Simulation summary

At the PBE0@PBE level, an atomically thin sheet of ZnGeCl6 (in the ZnGeBr6 lattice) shows a VBM depth below vacuum of 9.36 eV. According to optB88-vdW, β-quartz GeO2 (P6222) (at 4 GPa) has a calculated E_g of 3.26 eV. In experiments on GeO2 (rutile, P42/mnm) at ambient pressure, the band gap is 4.68 eV. At the PBE+D3(BJ) level, Sb2CO5 (Imm2, no. 44) (external pressure of 1.5 GPa) shows a m_e* of 0.56 mₑ. According to PBE, Tb4CoCd (F-43m) has a mean atomic volume of 25.5 Å³/atom. According to PBE, Pb4Zn2SeTe5 (Pm) (-2.4% biaxial strain in the (010) plane) has a lattice parameter along the a axis of 7.586 Å, a b of 4.521 Å, a cell parameter along the c axis of 12.04 Å, a theoretical density of 6.949 g/cm³, a mean nearest-neighbour distance of 2.840 Å and a shortest bond length from Zn to its first coordination sphere of 2.589 Å. At the PET-MAD-S 1.6 (machine-learned potential) level, rock-salt zirconium nitride (Fm-3m, no. 225) (remark: without LO-TO splitting) shows a maximum zone-center phonon frequency (no LO-TO splitting) of 476 cm^-1. According to PBEsol, ordered Ga0.75Al0.25P (P3m1, no. 156) (+2% axial strain in the [0001] direction) has a mean atomic volume of 20.4 Å³/atom. According to B3LYP, CdZnSeTe (Pmm2) has a calculated E_g of 1.62 eV. At the HSE03 level, VF2 (P42/mnm) (-0.5% biaxial strain in the (001) plane) shows a maximum local spin moment of 2.731 μ_B. According to PBEsol, PbNbCSn (P3m1) (on the lattice of PbTiCSn) (remark: doubtful) has a mean Fermi velocity ⟨v_F⟩ of 3.546 10⁵ m/s. According to GFN1-xTB (tight binding), ZrWSe4 (Pc, no. 7) (remark: doubtful: it relaxed to a cell whose proportions differ from the given one's by over 8%) has a bulk modulus K of 50 GPa. At the PBEsol level, an atomically thin sheet of Hf2TiSe6 (uniaxial strain ε_xx = +1%, x ∥ shortest lattice vector) shows a density of electronic states g(E) within roughly 0.2 eV on either side of the Fermi level of 0.195 states/eV per atom, an elastic strain energy of 0.553 meV per atom and an in-plane uniaxial stress (+ tensile, − compressive) of 0.597 N/m. At the PBEsol level, Re2AgAl (P4/mmm) shows a mean atomic volume of 14.7 Å³/atom. At the PBE+D3(BJ) level, chromium trioxide (CrO3) (Ama2, no. 40) (biaxial ε_∥ = -0.8%, (010) plane) shows a lattice parameter along the a axis of 5.703 Å, a b of 8.545 Å, a cell parameter along the c axis of 4.744 Å, a theoretical density of 2.873 g/cm³, a mean nearest-neighbour distance of 1.625 Å and a shortest bond length from Cr to its first coordination sphere of 1.581 Å. Measurements on CrO3 (Ama2) find a = 5.743, b = 8.557, c = 4.789 Å (diffraction, on the paper's own axes). Measurements on unstrained CrO3 (orthorhombic, Ama2) find a density of 2.81 g/cm³. At the PBEsol level, CoPt3Cu2 (P3m1) (-4.5% biaxial strain in the (11-20) plane) shows a strain along the (11-20) plane normal of 5.408 %. According to PBE, HfZrTi2Se8 (C222, no. 21) (remark: doubtful: it includes the strain energy of another functional's geometry) has a heat of formation of -1.03 eV/atom. At the non-SCC DFTB (tight binding) level, stishovite (silica) (P4_2/mnm, no. 136) shows an energy per atom referenced to the Pna21 structure of 162.5 meV per atom. At the r2SCAN level, KLiFeO2 (Cccm) shows a maximum local spin moment of 3.420 μ_B. According to PBEsol, GaAlSb2 (P3m1) has a calculated E_g of 0.34 eV. At the r2SCAN level, ZrMoSiN (R3m, no. 160) shows a density of electronic states g(E) within roughly 0.2 eV on either side of the Fermi level of 0.689 states/eV per atom and a mean Fermi velocity ⟨v_F⟩ of 3.150 10⁵ m/s. According to PBEsol, α-gallium nitride (external pressure of 4 GPa) has a calculated E_g of 2.03 eV. In experiments on GaN (2H, P63mc) at ambient pressure, the band gap is 3.4 eV. At the PBE level, L12 TiAl3 (Pm-3m) shows a mean atomic volume of 15.8 Å³/atom. According to r2SCAN, K3ScCl6 (Fm-3m) has a mean atomic volume of 31.3 Å³/atom. According to PBE, α-NiS (P63/mmc) has a mean atomic volume of 13.4 Å³/atom. Experiment gives it a volume of 13.71 Å³/atom (300 K, diffraction).